PtS2 (P-3m1)
functional: optB88-vdW
remark: without LO-TO splitting
top zone-centre optical mode: 336 cm⁻¹
measured: PtS2 (P-3m1): highest zone-centre phonon 343 cm⁻¹ (film, Raman)

barium strontium hafnium oxide BaSrHf2O6 (Fm-3m, No. 225), -1.2% biaxial strain in the (001) plane
functional: r²SCAN
ρ: 8.104 g/cm^3
mean NN distance: 2.220 angstrom
minimum first-shell coordination distance d_min of Ba: 2.889 angstrom
longest Ba bond length in the first coordination shell: 2.916 angstrom
(001) out-of-plane strain: 0.594 %

Cu1 Ge1 S5 Sb2 (P3m1, No. 156), +1% biaxial strain in the (0001) plane, other dimensions held
functional: LDA (VWN)
N(E) within ~0.2 eV of EF: 0.470 states/eV per atom

tungsten molybdenum oxide WMoO6 (P4mm, No. 99)
functional: PBE
remark: doubtful: the gap is so narrow that the bands may be inverted
hole conductivity effective mass (directional harmonic mean): 1.657 m_e

intermetallic LaMnNi4Sn (P63/mmc, No. 194)
functional: PBE
V/N: 15.5 Å³/atom

Ba4 Bi2 N1 P1 (Amm2, No. 38)
functional: PBEsol
V/N: 34.4 Å³/atom

intermetallic CoCuAl3 (P3m1, No. 156), -1% biaxial strain in the (11-20) plane
functional: PBEsol
V/N: 13.6 Å³/atom

Al2 B1 N3 (P3m1, No. 156), at 8 GPa
functional: mBJ
hole conductivity effective mass (directional harmonic mean): 0.894 m_e

yttrium cobalt sulfide YCoS3 (Pm-3m, No. 221)
functional: r²SCAN
remark: doubtful
total magnetic moment per atom: 0.27 μB per atom

Pd2Ga (P-62m)
functional: r²SCAN
E_form: -0.60 eV atom⁻¹
measured: Pd2Ga (Pnma): formation enthalpy -193.2 kJ/mol (powder, direct synthesis calorimetry)

scandium iron antimonide Sc6FeSb2 (P-62m, No. 189), -2% biaxial strain in the (0001) plane
functional: PBEsol
N(E) within ~0.2 eV of EF: 0.926 states/eV per atom
energy relative to the unstrained structure: 8.211 meV per atom
average in-plane normal stress (+ tensile, − compressive): -3.139 GPa

intermetallic Mn5Pt2Pd3 (P2/m, No. 10)
functional: PBE
N(E) within ~0.2 eV of EF: 0.412 states/eV per atom
spin polarization ratio near the Fermi energy: -35.97 %
maximum spin magnetic moment on a single atom: 3.936 μ_B

intermetallic RhCo (P-6m2, No. 187)
functional: PBE
softest optical mode frequency at q = 0 (negative if unstable): 148.8 cm⁻¹

intermetallic BaSrBi (Imm2, No. 44), -3.6% biaxial strain in the (100) plane
functional: PET-OMat-S (machine-learned potential)
V/N: 41.4 Å³/atom

beryllium bromide BeBr2 (Ibam, No. 72)
functional: PBEsol+D3(BJ)
calculated energy band gap: 5.17 eV

titanium vanadium oxide TiVO4 (Cmmm, No. 65), +4.5% uniaxial strain along [001]
functional: optB88-vdW
total magnetic moment per atom: 0.17 μB per atom

bismuth phosphide BiP3 (R-3m, No. 166), at 2 GPa
functional: PBEsol+D3(BJ)
N(E) within ~0.2 eV of EF: 0.285 states/eV per atom

Br3 Cl3 Cs2 Sn2 (P-4m2, No. 115)
functional: PBE
lattice parameter a: 5.780 angstrom
c-axis lattice parameter: 11.53 angstrom
ρ: 3.661 g/cm^3
mean NN distance: 3.098 angstrom

Sr2ZrTiO6 (I4/m)
functional: PBE
lattice parameter a: 5.688 angstrom
c-axis lattice parameter: 8.162 angstrom
ρ: 5.161 g/cm^3
mean NN distance: 2.125 angstrom
minimum first-shell coordination distance d_min of Zr: 2.096 angstrom
longest Zr bond length in the first coordination shell: 2.099 angstrom

intermetallic Fe2CoPd (P4/mmm, No. 123), on the lattice of Fe2CoNi
functional: PBEsol
total magnetic moment per atom: 1.40 μB per atom

Cd2 Se1 Te1 (R3m, No. 160)
functional: PBE
polycrystalline shear modulus in the Voigt-Reuss-Hill approximation: 13.01 GPa
Young's modulus (Voigt–Reuss–Hill average): 35.10 GPa
ΔE (vs. P3m1 phase): -2.32 meV per atom
Poisson's ratio (Hill): 0.349
polycrystalline longitudinal sound velocity: 3.234 km s⁻¹

V2NbMoO8 (Cmmm)
functional: PET-OMat-S (machine-learned potential)
remark: doubtful: it relaxed to a cell whose proportions differ from the given one's by over 8%; without LO-TO splitting
top zone-centre optical mode: 719 cm⁻¹

hafnium platinum telluride HfPtTe4 (P2/m, No. 10)
functional: r2SCAN+D3(BJ)
lattice parameter a: 6.442 angstrom
b lattice parameter: 4.005 angstrom
c-axis lattice parameter: 6.742 angstrom
ρ: 8.439 g/cm^3
mean NN distance: 2.755 angstrom
cell angle beta (conventional cell): 91.36 °

FeZnS3O8 (C2)
functional: r²SCAN
maximum spin magnetic moment on a single atom: 3.670 μ_B

copper oxide CuO, 2D sheet
functional: LDA
remark: doubtful: a missing or small moment may come from starting with too little spin, or none
WF: 5.47 eV

intermetallic HfSn (Pnma, No. 62)
functional: PET-MAD-S 1.6 (machine-learned potential)
V/N: 22.4 Å³/atom
measured: HfSn (P213): volume 21.88 Å³/atom (diffraction)

tetragonal rutile SnO2, +3.6% biaxial strain in the (001) plane, other dimensions held
functional: HSE06@PBE
calculated energy band gap: 2.07 eV
measured: unstrained SnO2 (tetragonal, P42/mnm): band gap 3.6 eV

anti-K2NiF4-type Sr4P2O, +1.5% biaxial strain in the (001) plane
functional: revPBE+D3(BJ)
hole conductivity effective mass (directional harmonic mean): 0.600 m_e

indium aluminum gallium sulfide InAl2GaS6 (Cm, No. 8)
functional: SevenNet-0 (machine-learned potential)
remark: doubtful: it relaxed to a cell whose proportions differ from the given one's by over 8%; without LO-TO splitting
top zone-centre optical mode: 446 cm⁻¹

tungsten sulfide WS2, 2D sheet, +1.5% biaxial strain in its plane
functional: PBEsol
ionization potential (IP): 5.74 eV

Sc1 Se2 Te2 V1 (P-6m2, No. 187)
functional: rSCAN
total magnetic moment per atom: 0.18 μB per atom

vanadium chromium ruthenium nitride VCrRu2N4 (P3m1, No. 156)
functional: PBEsol
N(E) within ~0.2 eV of EF: 0.800 states/eV per atom